| compound | space group | expt. | method | result |
|---|---|---|---|---|
| RbAg2As (rubidium silver arsenide) | #141 | - | HSEsol | theoretical least direct gap 1.02 eV; density 4.79 g/cm³; energy above competing phases 137 meV/atom |
| Ba5Sb2O9Cl2 | #166 | - | DFT-HSE06 | theoretical least direct gap 2.99 eV |
| ThSeS | #129 | - | r²SCAN+rVV10 | theoretical least direct gap 0.96 eV |
| Sr2ZnO2Cl2 | #139 | - | DFT-HSE06 | theoretical least direct gap 5.10 eV |
| IrTeBr | #59 | - | DFT-HSE06 | theoretical least direct gap 0.25 eV |
| TlAlO2 (thallium aluminum oxide) | #227 | - | DFT-HSE06 | theoretical least direct gap 3.69 eV; density 6.80 g/cm³; energy above competing phases 49 meV/atom |
| ordered CsI0.5Br0.5 | #166 | - | DFT-HSE06 | theoretical least direct gap 4.86 eV; density 3.57 g/cm³; energy above competing phases 4 meV/atom |
| RbScSnO4 (rubidium scandium tin oxide) | #6 | - | DFT-HSE06 | theoretical least direct gap 4.72 eV; density 4.45 g/cm³; energy above competing phases 24 meV/atom |
| La2CuO3F2 | #66 | - | DFT-r2SCAN | theoretical least direct gap 1.07 eV |
| Bi2MoO5I2 | #38 | - | DFT-HSE06 | theoretical least direct gap 1.97 eV |
| MgTiH4 (magnesium titanium hydride) | #123 | - | DFT-HSE06 | theoretical least direct gap 0.87 eV |
| MgCo4F10 | C2 | - | r²SCAN+U | theoretical least direct gap 3.82 eV |
| TiBAsO6 | #3 | - | DFT-HSE06 | theoretical least direct gap 5.66 eV; density 3.32 g/cm³; energy above competing phases 42 meV/atom |
| NiSeS | #198 | - | r²SCAN+rVV10 | theoretical least direct gap 0.79 eV |
| Tl3TaS4 (thallium tantalum sulfide) | #31 | Tl3TaS4 (I-43m): band gap = 2.7 eV (optical absorption edge) | DFT-HSE06 | theoretical least direct gap 2.83 eV |
| Cs2KGaF6 | Fm-3m | - | DFT-HSE06 | theoretical least direct gap 8.86 eV |
| RhGe3BAs4 | P1 | - | DFT-HSE06 | theoretical least direct gap 1.27 eV |
| PtICl | #7 | - | DFT-HSE06 | theoretical least direct gap 2.21 eV |
| CdGe2O5 | P-1 | - | DFT-HSE06 | theoretical least direct gap 3.76 eV; density 6.19 g/cm³; energy above competing phases 12 meV/atom |
| Sr2ZrTiO6 (strontium zirconium titanium oxide) | #87 | - | DFT-HSE06 | theoretical least direct gap 4.23 eV |
| MgS (magnesium sulfide) | #223 | - | DFT-HSE06 | theoretical least direct gap 4.07 eV |
| BeCO3·H2O | Pc | - | DFT-HSE06 | theoretical least direct gap 7.21 eV; density 1.91 g/cm³; energy above competing phases 46 meV/atom |
| LuSCl | #14 | - | DFT-HSE06 | theoretical least direct gap 3.83 eV |
| Ba2PI | #166 | density = 4.48 g/cm³ (anti-α-NaFeO2 type) | DFT-HSE06 | theoretical least direct gap 2.01 eV; density 4.41 g/cm³; energy above competing phases -88 meV/atom |